Crystal & Space group & System & Theory & Remark & Highest Γ-point phonon frequency [cm^-1] & measured \\
\hline
ZnZrNi2 & P4/mmm & - & GGA-PBEsol & without LO-TO splitting & 219 & - \\
trigonal Sn$_{4}$TiS$_{4}$Se$_{6}$ & P3m1 & - & r²SCAN+D3(BJ) & without LO-TO splitting & 338 & - \\
tetragonal AuAgAl$_{2}$ & P4/mmm & - & GGA-PBEsol & without LO-TO splitting & 321 & - \\
orthorhombic SrCaMgBiSb & Cmc2$_{1}$ & - & r²SCAN & without LO-TO splitting & 252 & - \\
rhombohedral TiMo$_{2}$Si$_{2}$C$_{5}$ & R3m & -1% biaxial strain in the (0001) plane & r²SCAN & without LO-TO splitting & 793 & - \\
monoclinic Ga$_{3}$In$_{2}$As$_{4}$Sb & Cm & - & PET-MAD-S 1.6 (machine-learned potential) & without LO-TO splitting & 249 & - \\
trigonal Ca$_{3}$SSe$_{2}$ & P-3m1 & - & PET-OMat-S+D3(BJ) (machine-learned potential) & without LO-TO splitting & 291 & - \\
tetragonal BaSrCa$_{2}$P$_{2}$O & I4mm & +1% uniaxial strain along [001], other dimensions held & GGA-PBEsol & without LO-TO splitting & 383 & - \\
monoclinic BiTaO$_{4}$ & Cm & - & GGA-PBEsol & without LO-TO splitting & 730 & - \\
tetragonal HfVSn & I4/mmm & - & r²SCAN & without LO-TO splitting & 280 & - \\
Nb2Ni3RhAl6 & I4mm & at 5 GPa & r²SCAN & without LO-TO splitting & 385 & - \\
Co2NiIn2 & R3m & on the lattice of Co2NiAl2 & PET-OMat-S (machine-learned potential) & without LO-TO splitting & 327 & - \\
rhombohedral Ge$_{6}$SiC & R3m & +1% uniaxial strain along [0001] & MACE-MPA-0 (machine-learned potential) & without LO-TO splitting & 532 & - \\
antifluorite Mg$_{2}$Si & - & at 3 GPa & PET-MAD-S 1.6 (machine-learned potential) & without LO-TO splitting & 309 & Mg2Si (Fm-3m) at ambient pressure: highest zone-centre phonon 267 cm⁻¹ (at 300 K) \\
orthorhombic PtNO$_{2}$F$_{6}$ & Cmmm & at 1.5 GPa & rVV10 & without LO-TO splitting & 2315 & - \\
cubic CaAlF$_{6}$ & Fm-3m & - & PET-MAD-S 1.6 (machine-learned potential) & without LO-TO splitting & 603 & - \\
orthorhombic Al$_{4}$As$_{3}$Sb & Pmm2 & - & GGA-PBEsol & without LO-TO splitting & 370 & - \\
tetragonal Mg$_{2}$ScPb & P4/mmm & on the lattice of Mg2ScSn & DFT-LDA & without LO-TO splitting & 284 & - \\
tetragonal La$_{5}$ScIn$_{2}$N$_{2}$ & I4/mmm & - & HISS & without LO-TO splitting & 431 & - \\
monoclinic Sn$_{2}$PtS$_{4}$Se$_{2}$ & C2/m & +1% biaxial strain in the (100) plane & PET-OMat-S+D3(BJ) (machine-learned potential) & without LO-TO splitting & 324 & - \\
trigonal Zr$_{2}$TaSiC$_{4}$ & P3m1 & +3% biaxial strain in the (11-20) plane & r²SCAN & without LO-TO splitting & 704 & - \\
rhombohedral RbInO$_{2}$ & R-3m & - & GGA-PBEsol & without LO-TO splitting & 463 & - \\
orthorhombic In$_{4}$NPAs$_{2}$ & Amm2 & - & PET-MAD-S 1.6 (machine-learned potential) & without LO-TO splitting & 445 & - \\
monoclinic Ca$_{4}$TeSI$_{2}$ & P2/m & - & HSE & without LO-TO splitting & 262 & - \\